TaSiAs (space group #129) | PET-OMAD-S (machine-learned potential) | volume per atom: 15.8 Å³ per atom; vs lab value: volume 16.03 Å³/atom (diffraction)
AuAlS2 (space group #15), (001) biaxial strain, ε = -0.75% | PBEsol+D3 | volume per atom: 18.1 Å³ per atom